Calculated properties

| Formula | Space group | Case | Method | Remark | Result | experimental value |
|---|---|---|---|---|---|---|
| Ga5P2AsSb2 | Cm | uniaxial strain ε = -3% along [001] | PBEsol | doubtful: the gap is so narrow that the bands may be inverted | hole mass (harmonic mean over directions) 0.121 m_e | - |
| Sr2NbTiO6 | P4/mmm | uniaxial strain ε = -2% along [001] | PET-OMAD-S (machine-learned potential) | - | energy relative to the unstrained cell 5.286 meV/atom; uniaxial stress, positive in tension -6.928 GPa | - |
| Ir4PtNi2Al | R-3m | on the lattice of Co4PtNi2Al | WC | - | density of states within about 0.2 eV of the Fermi level 1.037 states/eV per atom | - |
| hcp ruthenium metal | P6_3/mmc | - | PW91 | - | volume 13.8 Å³ per atom | volume = 13.57 Å³/atom (diffraction) |
| CuLaNb2O7 | I-4m2 | - | PBEsol | - | volume 12.9 Å³ per atom | - |
| lithium metathiogermanate (Li2GeS3) | Cc | - | PBE | - | formation energy -0.91 eV per atom | - |
| trigonal tellurium | - | biaxial ε∥ = +3.6%, (0001) plane | PET-OMAD-S+D3(BJ) (machine-learned potential) | doubtful: it relaxed to a cell whose proportions differ from the given one's by over 8% | energy relative to the unstrained cell -0.539 meV/atom; mean in-plane stress, positive in tension -0.171 GPa | - |
| Ruddlesden-Popper strontium orthostannate | I4/mmm | biaxial ε∥ = +2%, (100) plane | rigid-ion Morse (force field) | - | volume 15.5 Å³ per atom | - |
| TiNiSi | F-43m | -2.4% biaxial strain in the (110) plane | PBE | - | energy relative to the unstrained cell 18.37 meV/atom; mean in-plane stress, positive in tension -8.590 GPa | - |
| antimony sulfide (Sb2S3) | - | 2D form, uniaxially strained in-plane by -2%, normal to a shortest lattice vector | MACE-MPA-0 (machine-learned potential) | - | energy relative to the unstrained cell 0.636 meV/atom; uniaxial stress, positive in tension -0.242 N/m | - |
| KLaCd2O4 | P4/mmm | uniaxial strain ε = +1% along [100] | PBE+D3 | - | density of states within about 0.2 eV of the Fermi level 0.086 states/eV per atom | - |
| CoNi3Si4 | R3 | - | PBE | - | volume 11.3 Å³ per atom | - |